DFT-PBEsol predicts that Ge2Bi2Te5 (Cm) (remark: doubtful: it includes the strain energy of another functional's geometry) has a ΔEf of -0.1 eV/atom. Experiment gives Ge2Bi2Te5 (P-3m1) a formation enthalpy of -210 kJ/mol (powder, 298 K, EMF of concentration cells).
DFT-PBE gives a two-dimensional crystal of CoCl2 (cobalt dichloride) (uniaxial strain of +0.75% parallel to the shortest primitive vector) a calculated Eg of 0.2 eV.
DFT-PBEsol predicts that ZrMoN2 (P-6m2) (+3% (0001) biaxial strain, out-of-plane dimension fixed) has an electronic density of states near the Fermi level (within about 0.2 eV) of 0.260 states/eV per atom, a ⟨vF⟩ of 2.210 10⁵ m/s, a ΔE vs. the undeformed cell of 38.50 meV per atom and an average in-plane stress (σxx + σyy)/2 (tensile > 0) of 18.23 GPa.
PET-OMat-S (machine-learned potential) gives MgZnO2 (R-3m) a volume of 10 Å³ per atom.